Computed values

PET-OMAD-S (machine-learned potential) run on Zn2STe (P-4m2), -2.25% (110) biaxial strain finished: lowest optical phonon at the zone centre (negative if imaginary) = 63.02 cm⁻¹
BLYP run on ReO3-type WO3, (001) in-plane biaxial strain of +1.5%, no out-of-plane cell relaxation finished: lowest optical phonon at the zone centre (negative if imaginary) = -348.6 cm⁻¹
GFN1-xTB (tight binding) run on InGa5As6 (P3m1) finished: lowest optical phonon at the zone centre (negative if imaginary) = 23.46 cm⁻¹
SevenNet-l3i5 (machine-learned potential) run on VCsBr3 (P6_3/mmc), (10-10) in-plane biaxial strain of +4.5%, no out-of-plane cell relaxation (remark: not the ground state) finished: lowest optical phonon at the zone centre (negative if imaginary) = 16.09 cm⁻¹
PBE run on NiRuSi (F-43m) finished: lowest optical phonon at the zone centre (negative if imaginary) = 208.8 cm⁻¹
CHGNet 0.3.0 (machine-learned potential) run on Be2RuPt (P4/mmm), at 8 GPa finished: lowest optical phonon at the zone centre (negative if imaginary) = 52.15 cm⁻¹
LDA run on CuAl (P-6m2), +2.4% (0001) biaxial strain finished: lowest optical phonon at the zone centre (negative if imaginary) = 186.7 cm⁻¹
PBE run on PbGe3 (P-4m2) finished: lowest optical phonon at the zone centre (negative if imaginary) = 42.65 cm⁻¹
PET-OMat-S+D3(BJ) (machine-learned potential) run on MgCaAsI (Pmm2), +1% (001) biaxial strain finished: lowest optical phonon at the zone centre (negative if imaginary) = 33.16 cm⁻¹
PBE run on LiGaAsCl (I212121), -1% biaxial strain in the (010) plane finished: lowest optical phonon at the zone centre (negative if imaginary) = 67.79 cm⁻¹
MACE-MPA-0 (machine-learned potential) run on Pd3Ni5 (P2/m) finished: lowest optical phonon at the zone centre (negative if imaginary) = 46.00 cm⁻¹
PBEsol run on WC-type VC, +2% (0001) biaxial strain finished: lowest optical phonon at the zone centre (negative if imaginary) = 498.8 cm⁻¹
PBE+D3(BJ) run on Al2AsSb (R3m), +0.75% biaxial strain in the (0001) plane finished: lowest optical phonon at the zone centre (negative if imaginary) = 59.03 cm⁻¹
EAM (force field) run on Al2CoTi (R3m) (remark: doubtful: it relaxed to a cell whose proportions differ from the given one's by over 8%) finished: lowest optical phonon at the zone centre (negative if imaginary) = 93.76 cm⁻¹
PBE+D2 run on TiSiC2 (P3m1) finished: lowest optical phonon at the zone centre (negative if imaginary) = 194.4 cm⁻¹
PET-OMat-S (machine-learned potential) run on SnGe3SSe3 (Pmm2) finished: lowest optical phonon at the zone centre (negative if imaginary) = -131.5 cm⁻¹
MACE-MPA-0 (machine-learned potential) run on Ca3Ti2SnO9 (Amm2) finished: lowest optical phonon at the zone centre (negative if imaginary) = 117.5 cm⁻¹
PBE run on ZnMgO2 (R-3m), uniaxially strained by +1.5% along [0001] finished: lowest optical phonon at the zone centre (negative if imaginary) = 143.4 cm⁻¹, mean electronic relative permittivity = 4.090
PBEsol run on α-Ga2O3 (R-3c), -1.2% (0001) biaxial strain finished: lowest optical phonon at the zone centre (negative if imaginary) = 155.3 cm⁻¹, mean electronic relative permittivity = 4.368, long-wavelength refractive index (mean over directions) = 2.090, birefringence (extraordinary less ordinary index) = -0.015; vs expt.: Ga2O3 (R-3c): refractive index 2.01 (film, 269 nm, at 633 nm, spectroscopic ellipsometry); unstrained Ga2O3 (α, corundum, R-3c): electronic permittivity 3.69
AM05 run on t-Te finished: lowest optical phonon at the zone centre (negative if imaginary) = 78.90 cm⁻¹
r2SCAN run on α-cristobalite SiO2 (P41212) finished: lowest optical phonon at the zone centre (negative if imaginary) = 50.97 cm⁻¹, mean electronic relative permittivity = 2.200, long-wavelength refractive index (mean over directions) = 1.483, birefringence (extraordinary less ordinary index) = -0.004; vs expt.: electronic permittivity 2.2 (along c), refractive index 1.487 (low-cristobalite, at 589 nm, 298 K, synthetic, mean index, white light, immersion), size of the birefringence 0.003 (α-cristobalite, single crystal, average value for the natural mineral)
GFN1-xTB (tight binding) run on NbSe2, sheet finished: lowest optical phonon at the zone centre (negative if imaginary) = 111.1 cm⁻¹
PBEsol run on AuCuSnBi (P3m1) finished: lowest optical phonon at the zone centre (negative if imaginary) = 74.23 cm⁻¹
PBE+D3(BJ) run on ZnHgI4 (P-4m2), -2.4% uniaxial strain along [100], other dimensions held finished: lowest optical phonon at the zone centre (negative if imaginary) = 12.45 cm⁻¹, mean electronic relative permittivity = 5.501